Compound, Space group, Functional, Remark, Result, experiment
Nb3WCN2, #44, r2SCAN, -, density of states within about 0.2 eV of the Fermi level 0.340 states/eV per atom, -
Al3PBiSb, #156, r²SCAN+D4, doubtful: the gap is so narrow that the bands may be crossed or inverted, calculated smallest direct gap 0.072 eV, -
delafossite LaCuO2, -, LDA, -, volume 17.2 Å³ per atom, volume 18.10 Å³/atom (diffraction)
AlSiO3, #162, r2SCAN, -, mean electronic relative permittivity 3.039; long-wavelength refractive index (mean over directions) 1.743; birefringence (extraordinary less ordinary index) -0.032, -